Computed values

crystal; symmetry; case; measured; theory; remark; result
potassium tetrachloroplumbate(II); C2/m, #12; +1.6% biaxial strain in the (001) plane; -; DFT (r2SCAN); -; "energy difference ΔE with respect to the unstrained lattice 1.041 meV per atom; average in-plane stress (tensile positive) 0.435 GPa"
Ti6Fe2Co3Ir; I4mm; -1.5% biaxial strain in the (110) plane; -; DFT (PBEsol); -; "electronic density of states near the Fermi level (within about 0.4 eV) 0.905 states/eV per atom; spin polarization near the Fermi level 19.04 %; maximum site-projected spin moment 1.004 μB; energy difference ΔE with respect to the unstrained lattice 4.379 meV per atom; average in-plane stress (tensile positive) -3.470 GPa"
TiCr2AlC2; P63/mmc; +1% uniaxial strain along [0001]; -; hybrid DFT (HSE06); -; "electronic density of states near the Fermi level (within about 0.4 eV) 0.260 states/eV per atom; spin polarization near the Fermi level 16.36 %; maximum site-projected spin moment 2.157 μB"
Pd2Ga3; P63/mmc; on the lattice of Pd2Sn3; -; rev-vdW-DF2; doubtful; electronic density of states near the Fermi level (within about 0.2 eV) 0.493 states/eV per atom
V3Se; I-42m, #121; +3% uniaxial strain along [001]; -; HISS; -; atomic volume 13.2 Å3/atom
cubic perovskite calcium stannate; -; -; CaSnO3 (orthorhombic perovskite): band gap = 4.4 eV; hybrid DFT (HSE06); -; theoretical Eg 3.58 eV
C6H6F8O6; C2/c; at 1 GPa; C6H6F8O6 (C2/c): a = 21.793, b = 5.254, c = 10.807 Å (single crystal, 293 K, single-crystal diffraction, on the paper's own axes); rVV10; -; "unit-cell edge length a 19.98 angstrom; lattice constant b 5.071 angstrom; lattice constant c 10.38 angstrom; density 2.171 g cm⁻³; ⟨dNN⟩ 1.240 angstrom; minimum first-shell coordination distance d_min of C 1.254 angstrom"
Pt3Al; Pm-3m; +2% biaxial strain in the (111) plane, other dimensions held; -; LAK; -; "electronic density of states near the Fermi level (within about 0.2 eV) 0.728 states/eV per atom; mean magnitude of the group velocity on the Fermi surface 3.808 10⁵ m/s; energy difference ΔE with respect to the unstrained lattice 16.49 meV per atom; average in-plane stress (tensile positive) 8.301 GPa"
ZrS2; P63mc; -; -; r²SCAN+D3(BJ); -; electron band mass 0.71 mₑ
VTeSe; P-3m1; on the lattice of SnTeSe; -; rev-vdW-DF2; -; "electronic density of states near the Fermi level (within about 0.4 eV) 1.154 states/eV per atom; spin polarization near the Fermi level 68.59 %; maximum site-projected spin moment 1.634 μB"
LaCu4Sn2; I4/mcm, #140; -; -; DFT (r2SCAN); -; atomic volume 18.2 Å3/atom
Bi3SbS3; P21/m, #11; +2% biaxial strain in the (100) plane; -; DFT (r2SCAN); -; electron band mass 0.19 mₑ
Sc3CrN; Pm-3m, #221; -; -; DFT (LDA); "not the ground state; doubtful: it includes the strain energy of another functional's geometry"; ΔHf -0.62 eV atom⁻¹
HfMn2P2; I4/mmm, #139; -; -; optPBE-vdW; -; electronic density of states near the Fermi level (within about 0.2 eV) 0.714 states/eV per atom
Hf4ZrS6Se4; P3m1; at 2 GPa; -; r²SCAN+D3(BJ); -; atomic volume 22.2 Å3/atom
TiCo2Sn; P4/mmm, #123; -1% biaxial strain in the (001) plane; unstrained TiCo2Sn (Fm-3m): ordered moment = 1.03 μB (for Co, Moment per Co); hybrid DFT (HSE06); doubtful; "electronic density of states near the Fermi level (within about 0.2 eV) 0.150 states/eV per atom; spin polarization near the Fermi level 61.57 %; maximum site-projected spin moment 1.516 μB"